Computed values

* CeZnMoO6 (space group P2_12_12): HSE06 computed band-gap energy 3.83 eV
* Zr3O3N2 (space group Cc): r2SCAN computed band-gap energy 2.75 eV
* α-PbO2-type germania: G0W0 with spin-orbit coupling computed band-gap energy 4.72 eV; vs measured: GeO2 (rutile, P42/mnm): band gap = 4.68 eV (10 K, optical absorption)
* Sc3As2S (space group Immm): r2SCAN computed band-gap energy 0.00 eV
* GaAsO3 (space group C2/c): HSE06 computed band-gap energy 5.07 eV
* Na25ZrNb7O32 (space group P1): HSE06 computed band-gap energy 5.23 eV
* SnGeTe2 (space group P2_1/m): r2SCAN+rVV10 computed band-gap energy 0.31 eV
* Bi3Sb2Br2F13 (space group Cc): HSE06 computed band-gap energy 4.81 eV
* AgAu3Sc4O8 (space group R-3m): HSE06 computed band-gap energy 3.12 eV
* LuScCl6 (space group R-3): HSE06 computed band-gap energy 5.12 eV
* MgMo6Se8 (space group P-1): r2SCAN computed band-gap energy 0.00 eV
* PbMg3Be8Te12 (space group P1): HSEsol computed band-gap energy 1.30 eV
* Li3GaGeSe5 (space group Pna2_1): HSE06 computed band-gap energy 2.85 eV
* Ba16InAl7TaSb7S40 (space group Cm): HSEsol computed band-gap energy 1.64 eV
* Pt2SbAs3 (space group P2_1): HSE06 computed band-gap energy 0.11 eV
* CoOsSiP7 (space group Pc): DD-r2SCANH with spin-orbit coupling computed band-gap energy 0.91 eV
* MnTiV4O14 (space group P-1): r2SCAN+U computed band-gap energy 2.41 eV
* HgSn12Se24 (space group R-3): r2SCAN+rVV10 computed band-gap energy 0.00 eV
* GdY2Sc3O6(O2)3 (space group P1): r2SCAN computed band-gap energy 3.99 eV
* In4Ga2O9 (space group Cmcm): HSE06 computed band-gap energy 2.98 eV
* Be2WMoN4 (space group Pmn2_1): r2SCAN computed band-gap energy 1.18 eV
* EuIn31As31S (space group R3m): HSE06 computed band-gap energy 0.41 eV
* BaLaMgAsO6 (space group F-43m): HSE06 computed band-gap energy 4.67 eV
* Cs2Cu4ScReTe4Se4 (space group C2): r2SCAN computed band-gap energy 0.42 eV
* BaSnSi5N8 (space group Pmn2_1): HSE06 computed band-gap energy 3.37 eV
* KNaGe2O5 (space group P2_1/c): r2SCANh computed band-gap energy 4.71 eV
* HfSi2N4 (space group R-3m): HSE06 computed band-gap energy 2.78 eV
* barium bismuthate (space group P-3): r2SCAN computed band-gap energy 1.97 eV
* GdHfO2N (space group Pnma): HSE06 computed band-gap energy 3.44 eV
* CdZn3Te4 (space group P-43m): HSEsol computed band-gap energy 1.96 eV
* CdPd7BrF15 (space group P1): r2SCAN0 computed band-gap energy 3.86 eV
* indium monosulfide (space group Cm): PBEsol computed band-gap energy 0.33 eV; vs measured: InS (orthorhombic, Pnnm): band gap = 1.9 eV